When the (11-20) surface of Al2YInN4 (#156) (6.8 Å film) is calculated with PBE, the electron affinity is 3.04 eV.
In the lab, bulk SiO2 (quartz, P3121) shows a band gap of 9.0 eV (approximate). When the (001) surface of alpha-cristobalite silica (7.0 Å film) is calculated with PBEsol, the calculated band gap is 3.61 eV.
We ran PBEsol on the (110) surface of Heusler Co2MnSi (Fm-3m) (5.9 Å film) and found that its mean distance to the nearest neighbour is 2.350 Å, its distance between the film's outermost nuclei is 4.141 Å and its shortest distance between two atoms is 2.279 Å.
When a sheet of B2CS is calculated with PBEsol (remark: doubtful), the ionization potential is 4.88 eV.
When Al3Ga3As3Sb2P (#157) is calculated with MACE-MPA-0+D3(BJ) (machine-learned potential), the energy of formation is -0.30 eV per atom.
When the (11-20) surface of CoRh (#166) (4.0 Å film) is calculated with PBE, the surface energy is 2.24 J/m².
When bromine at the selenium position in HfSSe (#156) (1 in 9) is calculated with r²SCAN+D3(BJ), the lattice constant a is 3.669 Å, the lattice constant c is 6.065 Å, the mean distance from the doped site to its 3 nearest neighbours is 2.797 Å and the change in volume per atom is -0.161 %.
When W2Mo2S7Se (Pm) is calculated with MACE-MPA-0 (machine-learned potential) (remark: doubtful: it includes the strain energy of another functional's geometry), the energy of formation is -0.79 eV per atom.
When Al3CuAg (#156) is calculated with EAM (force field) (remark: without LO-TO splitting), the top optical phonon is 288 cm⁻¹.
When the (001) surface of TiW2 (Fmmm) (6.7 Å film) is calculated with PBE, the work function is 5.19 eV.
When V2MoO8 (P2) is calculated with r²SCAN, the mean electron mass is 1.01 electron masses.
We ran RPBE on sulfur at the germanium position in SiGe (#44) (1 in 16) (remark: doubtful: it includes the strain energy of another functional's geometry) and found that its substitution energy is 1.17 eV.
We ran PBE+D3(BJ) on a nanosheet of Ga5InTe6 (#8) (2 layers) and found that its electron affinity is 4.02 eV.
When a (001) film of CaBi2 (about 9 Å thick, with Sr for the outermost Ca) is calculated with PBEsol (remark: doubtful), the density of states within about 0.2 eV of the Fermi level is 0.444 states/eV per atom.
We ran PBEsol on a (110) slab of indium phosphide (about 8 Å thick, with Bi for the outermost P) and found that its mean distance to the nearest neighbour is 2.589 Å, its height between the outermost atoms is 7.735 Å and its distance from a replaced site to the nearest atom of the rest of the film is 2.808 Å.
When a neutral Mo vacancy (6-fold site) in Mo3B2 (P4/mbm) (30-atom cell) is calculated with PBEsol, the density of states within about 0.4 eV of the Fermi level is 0.521 states/eV per atom.
We ran PBEsol on the (001) surface of SnAgAu2 (#63) (9.9 Å film) and found that its work function is 4.67 eV.
We ran LDA on ZrHfCN (#156) and found that its lattice constant a is 3.168 Å and its lattice constant c is 5.451 Å.
We ran LDA on a (001) slab of GaAu (about 9 Å thick, with Zn for the outermost Ga) (remark: doubtful) and found that its density of states within about 0.2 eV of the Fermi level is 0.305 states/eV per atom.
When AlGaCu2O4 (#164) is calculated with SevenNet-l3i5 (machine-learned potential), the elastic constant C44 is 32.46 GPa, the Poisson's ratio (Hill average) is 0.327, the longitudinal speed of sound in a polycrystal is 6.707 km/s, the transverse speed of sound in a polycrystal is 3.399 km/s and the elastic Debye temperature is 513.6 K.
In the lab, NiAl (CsCl structure (B2), Pm-3m) shows a work function of 4.81 eV ((110) face, photoemission low-energy cutoff). When the (101) surface of B2 NiAl (Pm-3m) (12.2 Å film) is calculated with PBE, the work function is 4.77 eV.
We ran LDA on the (010) surface of NbTaLi2O6 (#38) (13.3 Å film) (remark: doubtful: it includes the strain energy of another functional's geometry) and found that its surface energy is 0.41 J/m².
When In3GaAsP3 (Pm) is calculated with PBEsol, the calculated band gap is 0.23 eV.
When the (010) surface of PtSeTe (#8) (5.9 Å film) is calculated with r²SCAN, the work function is 5.24 eV.
When NbTaSc2O8 (#3) is calculated with PBE, the transverse speed of sound in a polycrystal is 3.462 km/s and the elastic Debye temperature is 505.2 K.
We ran PW91 on SnNiBr6 (#146) and found that its largest spin moment on one atom is 1.389 μB.
We ran r²SCAN on Ti substituting for Ta in TaWMoP3 (P3m1) (1 in 4) and found that its lattice constant a is 3.252 Å, its lattice constant c is 9.710 Å, its mean distance from the doped site to its 6 nearest neighbours is 2.508 Å and its change in volume per atom is -0.347 %.
We ran PBE on Cu2TeSe (#187) and found that its volume is 19.1 Å³ per atom.
When MoHfAl2O8 (#8) is calculated with SCAN, the mean electron mass is 2.00 electron masses.
When In4Al2P3As3 (Cm) is calculated with PBEsol, the volume is 24.9 Å³ per atom.
Measurements on TaN (hexagonal) find a formation enthalpy of -1.3 eV/atom (298 K). We ran PBEsol on θ-tantalum nitride and found that its energy of formation is -1.36 eV per atom.
We ran PBE on Ga4CaO7 (#15) and found that its calculated band gap is 2.53 eV.